Simulation summary

Q: What does r2SCAN meta-GGA give for ordered Mg0.5Zn0.5O [Pmc21, orthorhombic] (remark: without LO-TO splitting)?
A: The ω_max(Γ) is 559 cm-1.

Task: estimate the r2SCAN+SOC result for Ta4PdPt5 [Amm2, orthorhombic].
Answer: N(E) within ~0.4 eV of E_F 0.573 states/eV per atom and E_mix (ref. Ta2Pd3 and Ta2Pt3, both I4/mmm) -19.78 meV per atom

Q: What does PET-OMat-S (machine-learned potential) give for SrAl2S2Se2 [Cccm, orthorhombic]?
A: The Hill shear modulus is 19.72 GPa, the VRH Young's modulus is 49.26 GPa, the ω_max(Γ) of the simulation cell is 467.2 cm-1, the VRH Poisson's ratio is 0.249, the longitudinal wave velocity of the polycrystalline aggregate is 4.216 km s⁻¹ and the transverse wave speed c_T in a polycrystalline solid is 2.437 km s⁻¹.

Task: estimate the PBEsol+SOC result for SrPtSi3 [I4mm, tetragonal].
Answer: N(E) within ~0.2 eV of E_F 0.294 states/eV per atom

Q: What does BEEF-vdW give for Bi4S3OCl4 [P3m1]?
A: The mean atomic volume is 30 A^3/atom.

Q: What does r2SCAN meta-GGA give for Mg2YBiO6 [R3, rhombohedral]?
A: The ΔE_f is -2.5 eV per atom.

Q: What does DFT (PBEsol) give for LaIrPt [P-6m2, hexagonal] (in the unit cell of LaIrNi)?
A: The N(E) within ~0.2 eV of E_F is 0.368 states/eV per atom, the mean Fermi velocity ⟨v_F⟩ is 2.696 10⁵ m/s, the direction-averaged Drude plasma frequency is 2.151 eV, the intraband plasma frequency ω_p (E ∥ ab) is 2.134 eV, the Drude plasma frequency for light polarized along c is 2.185 eV and the (ρλ)_avg over directions is 40.03 10⁻¹⁶ Ω m².

Task: estimate the r2SCAN meta-GGA result for Pb2Sn3HgSe6 [Cm, monoclinic] (in the unit cell of Pb2Sn3HgS6).
Answer: lowest q = 0 optical phonon frequency ν_opt (minus sign if imaginary) 27.04 cm-1

Q: What does DFT (PBEsol) give for Cd2ZnSe3 [Cc, monoclinic] (remark: doubtful)?
A: The direction-averaged optical dielectric constant is 7.952 and the zero-frequency electronic refractive index (directional average) is 2.820.

Q: What does r2SCAN meta-GGA give for K2PbGeBr6 [R3]?
A: The lowest q = 0 optical phonon frequency ν_opt (minus sign if imaginary) is 35.26 cm-1.

Task: estimate the DFT (PBEsol) result for MgCd2Se3 [P3m1, trigonal].
Answer: lowest q = 0 optical phonon frequency ν_opt (minus sign if imaginary) 21.95 cm-1, average lattice thermal conductivity at 300 K 4.985 W/(m·K), κ_L perpendicular to c at 300 K 5.652 W/(m·K) and average lattice thermal conductivity of the isotopically pure crystal at 300 K 5.109 W/(m·K)

Task: estimate the r2SCAN meta-GGA result for CdHg2S3 [Cmc21, orthorhombic].
Answer: mean atomic volume 26 A^3/atom

Task: estimate the M06-SX result for AgCuCdGeS4 [I-4, tetragonal].
Answer: calculated band-gap energy 1.8 eV

Task: estimate the mTASK result for NaCd2AlSe3S [Cm, monoclinic].
Answer: CBM effective mass 0.24 m_e

Task: estimate the PET-MAD-S 1.6+D3(BJ) (machine-learned potential) result for ZnBiInS4 [Imma].
Answer: mean atomic volume 23 A^3/atom

Task: estimate the r2SCAN meta-GGA result for Hg4Se3S [Amm2] (at 2 GPa).
Answer: a-axis lattice constant 4.331 angstrom, b-axis lattice constant 10.44 angstrom, unit-cell parameter c 10.24 angstrom, density ρ 7.683 g/cm3, nearest-neighbor distance averaged over all atoms 2.571 angstrom and shortest S nearest-neighbour distance 2.507 angstrom

Task: estimate the DFT (PBEsol) result for Cu3AsS4 [P-43m] (-1% uniaxial strain along [110]).
Answer: mean atomic volume 18 A^3/atom
Measurements on unstrained Cu3AsS4 (Pmn21) find a volume of 18.27 Å³/atom (diffraction).

Q: What does DFT (PBEsol) give for Ni2Co3 [I4/mmm, tetragonal]?
A: The mean atomic volume is 11 A^3/atom.

Task: estimate the r2SCAN+SOC result for AlTlSb2 [I-42d].
Answer: ΔE_f -0.1 eV per atom

Q: What does HSE06+D3 give for CCl4 [I-42m]?
A: The lowest q = 0 optical phonon frequency ν_opt (minus sign if imaginary) is 33.13 cm-1.

Q: What does GW (G0W0@HSE06) give for BaPtS6 [P-1, triclinic]?
A: The calculated band-gap energy is 3.0 eV.

Task: estimate the DFT (PBEsol) result for KSrP [F-43m].
Answer: ΔE_f -0.7 eV per atom

Task: estimate the DFT (PBEsol) result for BaCu2VS4 [I222, orthorhombic].
Answer: ΔE_f -0.9 eV per atom

Q: What does PET-OMat-S (machine-learned potential) give for CaC2N2Se2 [C2/c, monoclinic] (uniaxially strained by +2.4% along [010])?
A: The mean atomic volume is 20 A^3/atom.

Q: What does DFT-LDA give for CaMgAsCl [R-3m, rhombohedral] (P = 1.5 GPa) (remark: doubtful: it relaxed to a cell whose proportions differ from the given one's by over 8%)?
A: The lowest q = 0 optical phonon frequency ν_opt (minus sign if imaginary) is 89.33 cm-1.

Q: What does DFT (PBEsol) give for MgCd2ZnSSe3 [Pm] (remark: without LO-TO splitting)?
A: The ω_max(Γ) is 307 cm-1.

Q: What does HSE12s give for ZrTi2Se6 [R-3, rhombohedral] (+4.5% biaxial strain parallel to (0001))?
A: The calculated smallest direct gap is 0.883 eV.

Task: estimate the r2SCAN meta-GGA result for Sn4Si3C [P3m1, trigonal].
Answer: N(E) within ~0.2 eV of E_F 0.085 states/eV per atom

Q: What does r2SCAN meta-GGA give for Pb3MgSe2Te2 [R3m, rhombohedral] (-1% biaxial strain parallel to (10-10)) (remark: without LO-TO splitting)?
A: The ω_max(Γ) is 215 cm-1.

Q: What does DFT (PBEsol) give for TbRu2B2 [I4/mmm, tetragonal]?
A: The lowest q = 0 optical phonon frequency ν_opt (minus sign if imaginary) is 100.8 cm-1.

Task: estimate the HSE06 hybrid DFT result for Ag2HgGeS3Te [Cm, monoclinic].
Answer: calculated smallest direct gap 0.934 eV and hole eff. mass (directional harmonic avg.) 0.723 m_e

Q: What does r2SCAN meta-GGA give for Ba3GeSn2O9 [P-3m1] (on the lattice of Ba3PbSn2O9)?
A: The N(E) within ~0.4 eV of E_F is 0.280 states/eV per atom.